Simulation summary

With GFN1-xTB (tight binding), we obtain for AgCu2Br3 (I-4m2) a bulk modulus of 46 GPa.
With PBE+U+D3(BJ)-ATM, we obtain for ScCu<sub>2</sub>InO<sub>4</sub> (No. 164) a bulk modulus of 130 GPa.
Calculations on SnSiO4 (P-3m1) with rigid-ion Morse (force field) yield a bulk modulus of 92 GPa.
Calculations on Ag (Fm-3m) with GFN1-xTB (tight binding) yield a bulk modulus of 113 GPa. In experiments on Ag (Fm-3m), the bulk modulus is 101 GPa (fcc, 298 K).
With PET-OMat-S (machine-learned potential), we obtain for ZrS<sub>2</sub> (No. 225) a bulk modulus of 105 GPa. Experimentally, ZrS2 (P-3m1) has a bulk modulus of 32.7 GPa (powder, synchrotron XRD without pressure medium).
With PET-OMat-S (machine-learned potential), we obtain for Cu<sub>9</sub>In<sub>2</sub>Sn (No. 164) a bulk modulus of 108 GPa.
With PET-MAD-S 1.6 (machine-learned potential), we obtain for AgAl3 (Pm-3m) (on the lattice of CuAl3) a bulk modulus of 157 GPa.
With SevenNet-l3i5 (machine-learned potential), we obtain for cubic PbHfO<sub>3</sub> (No. 221) (initial space group: Pm-3m) a bulk modulus of 166 GPa. In the lab, PbHfO3 (orthorhombic perovskite, Pbam) shows a bulk modulus of 142 GPa.
Calculations on w-InN with LDA yield a bulk modulus of 144 GPa. As measured, InN (P63mc) has a bulk modulus of 125.5 GPa (wurtzite, fitted with unusually high pressure derivative 12.7, angle-dispersive X-ray diffraction).
Calculations on body-centered cubic Ta with PBEsol yield a bulk modulus of 210 GPa. Experiment gives it a bulk modulus of 200 GPa (bcc).
Calculations on CrFeO3 (R32) with rigid-ion Morse (force field) yield a bulk modulus of 233 GPa.
Calculations on CrCo<sub>3</sub>Si<sub>4</sub> (No. 146) with PET-OMat-S (machine-learned potential) yield a bulk modulus of 192 GPa.
Calculations on Mg2InAl3O8 (R-3m) with SevenNet-l3i5 (machine-learned potential) yield a bulk modulus of 166 GPa.
With PBE, we obtain for fcc Ir a bulk modulus of 348 GPa. Experiment gives Ir (Fm-3m) a bulk modulus of 362 GPa.
With PBE, we obtain for Ta<sub>2</sub>Nb<sub>2</sub>CN<sub>3</sub> (No. 123) a bulk modulus of 319 GPa.
With r2SCAN, we obtain for cubic PbTiO<sub>3</sub> (No. 221) a bulk modulus of 193 GPa. In experiments on PbTiO3 (tetragonal perovskite, P4mm), the bulk modulus is 82.4 GPa (Birch-Murnaghan fit, K0' assumed 4.0, X-ray diffraction compression).
With PBE, we obtain for SnSi<sub>2</sub>Ge<sub>3</sub> (No. 156) a bulk modulus of 60 GPa.
Calculations on Sc<sub>5</sub>YN<sub>6</sub> (No. 12) with PET-OMat-S (machine-learned potential) yield a bulk modulus of 185 GPa.
With PET-OMAD-S (machine-learned potential), we obtain for K<sub>4</sub>PI (No. 166) (remark: doubtful: differences from other cells or methods may come from unequal k-meshes, smearings or other settings) a bulk modulus of 10 GPa.
Calculations on trigonal Se (P3121) with r2SCAN yield a bulk modulus of 15 GPa. Experimentally, it has a bulk modulus of 9.1 GPa (hexagonal, 298 K).
Calculations on Ba<sub>2</sub>HfPbO<sub>6</sub> (No. 123) with LDA yield a bulk modulus of 160 GPa.
With PET-OMat-S (machine-learned potential), we obtain for AlBi2FeO6 (C2/m) a bulk modulus of 119 GPa.
Calculations on ordered Al<sub>0.5</sub>Ga<sub>0.5</sub>Sb (No. 123) with SevenNet-l3i5 (machine-learned potential) yield a bulk modulus of 61 GPa.
Calculations on Ga<sub>3</sub>As<sub>2</sub>Bi (No. 119) with LDA yield a bulk modulus of 60 GPa.
Calculations on ordered Ta<sub>0.25</sub>Nb<sub>0.75</sub> (No. 225) with WC yield a bulk modulus of 193 GPa.
With SevenNet-0 (machine-learned potential), we obtain for MgNiO2 (P3m1) a bulk modulus of 155 GPa.
Calculations on CoAl (No. 221) (in the unit cell of IrAl) with MACE-MPA-0 (machine-learned potential) yield a bulk modulus of 71 GPa. When unstrained CoAl (CsCl type, Pm-3m) is measured, the bulk modulus is 162 GPa.
With MACE-MPA-0 (machine-learned potential), we obtain for CsAsO<sub>2</sub> (No. 194) a bulk modulus of 69 GPa.
Calculations on TaNb<sub>2</sub>MoCo<sub>8</sub> (No. 115) with MACE-MPA-0 (machine-learned potential) yield a bulk modulus of 231 GPa.
Calculations on ordered InP<sub>0.5</sub>As<sub>0.5</sub> (No. 29) with PET-MAD-S 1.6 (machine-learned potential) yield a bulk modulus of 59 GPa.
With LDA, we obtain for TiMo (No. 65) a bulk modulus of 205 GPa.
With PBE+D3(BJ), we obtain for InTe (No. 194) (in the unit cell of InSe) a bulk modulus of 58 GPa. Experimentally, InTe (I4/mcm) has a bulk modulus of 28.7 GPa (high-pressure diffraction).